[DFT-PBEsol] A15 SnTa3, (001)-plane biaxial strain: +1.2%: density ρ = 14.87 g cm⁻³, average nearest-neighbor distance = 2.699 Å, shortest Ta nearest-neighbour distance = 2.604 Å, longest Ta bond length in the first coordination shell = 3.257 Å, ε_zz (z normal to the (001) plane) = -1.043 %
[DFT-PBEsol] CoFeMn (space group I4mm, No. 107), +1.12% [100]/[001] shear strain (remark: doubtful): near-Fermi-level density of states (DOS, window half-width ≈ 0.2 eV) = 1.488 states/eV per atom, Fermi-surface average of v_F = 2.552 10⁵ m/s, spin polarisation near the Fermi level = -26.37 %, maximum local spin moment = 1.766 μB
[MEAM (force field)] Fe3Co5 (space group Pmm2), -0.8% biaxial strain in the (010) plane: strain energy per atom = 1.700 meV per atom, mean in-plane normal stress in the tension-positive convention = -2.823 GPa
[DFT-PBEsol] low quartz (silicon dioxide), (11-20)-plane biaxial strain: -1.5%: unit-cell parameter a = 4.892 Å, c lattice constant = 5.353 Å, density ρ = 2.674 g cm⁻³, average nearest-neighbor distance = 1.615 Å, shortest Si nearest-neighbour distance = 1.615 Å, longest Si bond length in the first coordination shell = 1.620 Å [expt.: unstrained SiO2 (alpha quartz, P3121): a = 4.913, c = 5.405 Å (298 K, X-ray powder diffraction); unstrained SiO2 (quartz (low), P3121): density = 2.66 g/cm³ (X-ray density)]
[HSE06@PBE] cubic hafnium dioxide, at p = 6 GPa: calculated minimum direct band gap = 5.563 eV [expt.: HfO2 (phase not stated) at ambient pressure: smallest direct gap = 5.9 eV]
[DFT (LDA)] AlGa2N3 (space group Immm, No. 71), [100] axis strained uniaxially by -2%: average volume per atom = 8.8 Å³/atom
[DFT-PBE] Ga2Co3Rh2Fe3 (space group P4mm, No. 99): unit-cell parameter a = 2.930 Å, c lattice constant = 14.58 Å, density ρ = 9.146 g cm⁻³, average nearest-neighbor distance = 2.506 Å
[DFT-PBE] AlSc2Y3N6 (space group P3m1, No. 156), [11-20] axis strained uniaxially by +2.4%: unit-cell parameter a = 3.302 Å, c lattice constant = 15.98 Å, density ρ = 5.067 g cm⁻³, average nearest-neighbor distance = 2.272 Å, shortest Sc nearest-neighbour distance = 2.276 Å, longest Sc bond length in the first coordination shell = 2.334 Å
[DFT-PBE] WSiC2 (space group P3m1, No. 156), (0001)-plane biaxial strain: -3%: unit-cell parameter a = 3.011 Å, c lattice constant = 11.34 Å, density ρ = 8.800 g cm⁻³, average nearest-neighbor distance = 1.913 Å, shortest Si nearest-neighbour distance = 1.848 Å, longest Si bond length in the first coordination shell = 1.925 Å
[SevenNet-l3i5 (machine-learned potential)] PbGeSSe (space group P4/mmm, No. 123): Hill shear modulus = 30.36 GPa, VRH Young's modulus = 77.16 GPa, elastic stiffness constant C11 = 97.61 GPa, elastic stiffness constant C12 = 62.47 GPa, elastic stiffness constant C13 = 11.07 GPa, elastic stiffness constant C33 = 140.7 GPa
[DFT-PBE] rock salt vanadium mononitride: density ρ = 6.178 g cm⁻³, average nearest-neighbor distance = 2.059 Å, unit-cell parameter a = 4.118 Å, ⟨d_NN⟩ (V site, 6-fold coordination) = 2.059 Å [expt.: density = 6.04 g/cm³ (B1 rock-salt, directly measured, not X-ray), a = 4.139 Å (powder)]
[PBE+U] MnNa2O3 (space group C2/m, No. 12): average volume per atom = 10.9 Å³/atom